Calculated properties

scandium cobalt telluride (Sc6CoTe2) in P-62m, (10-10) surface plane
functional: DFT-r2SCAN
vacuum work function: 3.18 eV

CuLu3GeSe7 in P63
functional: r²SCAN+rVV10
ρ_calc: 7.53 g cm⁻³
decomposition energy ΔE_d (compound minus competing phases): 39 meV per atom
cohesive energy: 4.79 eV atom⁻¹

Zr3GeO8 in I-42m, temperature: 600
functional: DFT-HSE06
highest principal lattice thermal conductivity at 600 K from the Peierls–Boltzmann equation with the HSE06 hybrid functional: 2.39 W/m-K
HSE06-BTE average κ_lat at 600 K with no isotope scattering: 2.23 W/m-K
proportion of heat-carrying phonon scattering due to 4-phonon interactions at 600 K (Peierls-Boltzmann equation, HSE06 hybrid functional): 10.8 %
MFP below which phonons contribute 50% of κ_lat at 600 K (HSE06, BTE): 2.3 nm
phonon thermal conductivity along a at 600 K from the BTE with HSE06 force constants: 2.39 W/m-K
lattice thermal conductivity κ_b at 600 K from HSE06 BTE calculations: 2.39 W/m-K

Y3Pd2Zn9 intermetallic in Immm
functional: r²SCAN, Reuss's bound at 300 K
r2SCAN-calculated K_Reuss at room temperature: 88.1 GPa

Mg2CdSe3 in Cc, bands: hse06, direction: fastest, kelvin: 300, field: 100, length: 50, height: 0.8
functional: ensemble Monte Carlo (on r²SCAN's valleys corrected by HSE06, with an input set by hand)
remark: with an input chosen by hand
electron peak velocity v_peak: 1.63 10⁷ cm/s
field E at which electron v_d reaches 90% of v_max: 47 kV/cm
electric field at peak electron drift velocity: 61 kV/cm
electron velocity roll-off from the peak field E_p to 2E_p: 38 %
v_drift (electrons, F = 100 kV/cm): 1.21 10⁷ cm/s
mean electron energy ⟨E⟩ (F = 100 kV/cm): 0.586 eV

Rb2W2O7 in P21/c
functional: r²SCAN+U
ΔH_f: -2.31 eV atom⁻¹

calcium gold germanide (Ca3AuGe3) in Pmmn
functional: DFT-r2SCAN
bulk modulus: 56 GPa

cobalt nickel silicide (CoNi3Si8) in Pm-3m, (100) surface plane, without spin polarization
functional: DFT-r2SCAN
vacuum work function: 4.64 eV

tantalum vanadium oxide (TaVO5) in P212121
functional: r²SCAN+rVV10
average volume per atom: 15.9 A^3/atom
measured: TaVO5 (Pnma): volume = 16.19 Å³/atom (diffraction)

CrCuTeO6 in P42nm, temperature: 300
functional: DFT-HSE06
proportion of heat-carrying phonon scattering due to 4-phonon interactions at room temperature (Peierls-Boltzmann equation, HSE06 hybrid functional): 4.9 %
MFP below which phonons contribute 50% of κ_lat at room temperature (HSE06, BTE): 88.5 nm

magnesium cadmium telluride (MgCd3Te4) in Amm2
functional: r²SCANh
high-frequency dielectric constant ε_∞: 6.39
lowest zone-centre optical mode frequency: 30 cm⁻¹
highest Γ-point phonon frequency including LO–TO splitting: 262 cm⁻¹

Bi2S3 in Pnma
functional: a photodiode's simulation (drift-diffusion, with HSE06's gap and carriers and r²SCAN's spectrum)
remark: for evenly absorbed light, since the calculation absorbs none
PD bandwidth: 0.86 GHz
saturation photocurrent density: 821.9 A/cm²